Simulation summary

Q: What does DFT-PBEsol give for InGa2P3 (indium gallium phosphide) (I-4m2, No. 119)?
A: The compression modulus is 78 GPa.

Task: estimate the PET-OMAD-S (machine-learned potential) result for KScO2 (potassium scandium oxide) (R-3m, No. 166).
Answer: compression modulus 102 GPa

Q: What does DFT-PBEsol give for AlBP2 (R3m, No. 160) ((11-20) in-plane biaxial strain of -0.5%)?
A: The compression modulus is 111 GPa.

Task: estimate the DFT-PBEsol result for defect chalcopyrite mercury gallium sulfide (I-4, No. 82).
Answer: compression modulus 41 GPa
When it is measured, the bulk modulus is 48.1 GPa (defect chalcopyrite, powder, high-pressure experiment).

Q: What does PET-OMAD-S (machine-learned potential) give for L12 Pd3Sn?
A: The compression modulus is 169 GPa.

Q: What does PET-OMAD-S (machine-learned potential) give for CsCl-type caesium bromide (Pm-3m, No. 221) (at a pressure of 2 GPa)?
A: The compression modulus is 25 GPa.
In the lab, CsBr (Pm-3m) at ambient pressure shows a bulk modulus of 15.92 GPa.

Q: What does DFT-PBE give for TaNb2B6 (tantalum niobium boride) (R-3m, No. 166)?
A: The compression modulus is 295 GPa.

Q: What does PET-OMat-S (machine-learned potential) give for NbRuGa2 intermetallic (I-4m2, No. 119)?
A: The compression modulus is 161 GPa.